Computed values

We ran r²SCAN on skutterudite Co$_2$Ge$_3$S$_3$ (R-3, #148) and found that its mean atomic volume is 16 Å³/atom.
We ran r²SCAN on monoclinic BeB$_2$O$_4$ (Cc, #9) and found that its mean atomic volume is 7 Å³/atom.
We ran r²SCAN on hexagonal Zr$_2$LiO$_3$ (P6$_3$/mcm, #193) and found that its mean atomic volume is 11 Å³/atom.
We ran r²SCAN on monoclinic SrBaC$_3$ (P2$_1$/m, #11) and found that its mean atomic volume is 19 Å³/atom.
When Ti8Pt8GaGe4Si3 (I-4m2) is calculated with r²SCAN, the mean atomic volume is 17 Å³/atom.
We ran r²SCAN on tetragonal Ba$_3$BN$_3$ (P4/mmm, #123) and found that its mean atomic volume is 21 Å³/atom.
We ran r2SCAN+rVV10 on KS9 (C2) and found that its mean atomic volume is 28 Å³/atom.
When BaVO3Cl (Pnma) is calculated with r²SCAN, the mean atomic volume is 17 Å³/atom.
We ran HSEsol on pyrite-type magnesium ditelluride (Pa-3, #205) and found that its mean atomic volume is 28 Å³/atom. In experiments on it, the volume is 28.89 Å³/atom (diffraction).
We ran HSE06+D3 on BiScO4 (P2/c) and found that its mean atomic volume is 12 Å³/atom.
We ran r²SCAN on alpha-tungsten hemicarbide (P-3m1, #164) and found that its mean atomic volume is 12 Å³/atom.
When monoclinic BiY$_2$TlO$_7$ (C2, #5) is calculated with r²SCAN, the mean atomic volume is 14 Å³/atom.
When thortveitite-type dimanganese diphosphate is calculated with r2SCAN+U, the mean atomic volume is 12 Å³/atom. In experiments on it, the volume is 11.45 Å³/atom (diffraction).
When TlLa3O5 (R-3m) is calculated with r²SCAN, the mean atomic volume is 18 Å³/atom.
We ran r²SCAN on rock-salt lutetium(III) nitride and found that its mean atomic volume is 13 Å³/atom. Experiment gives it a volume of 13.53 Å³/atom (diffraction).
We ran r²SCAN on monoclinic Al$_{24}$AgO$_{36}$ (P2/m, #10) and found that its mean atomic volume is 11 Å³/atom.
When hexagonal W$_3$KSi$_6$N$_{12}$ (P-62m, #189) is calculated with r²SCAN, the mean atomic volume is 14 Å³/atom.
We ran r²SCAN on hexagonal Sn$_3$Au$_2$IrNa$_3$ (P-62m, #189) and found that its mean atomic volume is 21 Å³/atom.
When cubic Pd$_3$TaLi$_3$S$_4$ (P-43m, #215) is calculated with r²SCAN, the mean atomic volume is 18 Å³/atom.
We ran r²SCAN on cubic Zr$_4$CuSe$_4$S$_4$ (F-43m, #216) and found that its mean atomic volume is 24 Å³/atom.
We ran r²SCAN on tetragonal Tc$_2$RhO$_6$ (P4$_2$/mnm, #136) (ISPIN = 1) and found that its mean atomic volume is 11 Å³/atom.
We ran HSE06 on triclinic Sn$_3$HfMg$_2$I$_{14}$ (P1, #1) and found that its mean atomic volume is 45 Å³/atom.
When tetragonal Ni$_{19}$PbO$_{20}$ (P4/nmm, #129) is calculated with r2SCAN+U, the mean atomic volume is 10 Å³/atom.
We ran r²SCAN on tetragonal PbNi (P4/nmm, #129) and found that its mean atomic volume is 21 Å³/atom.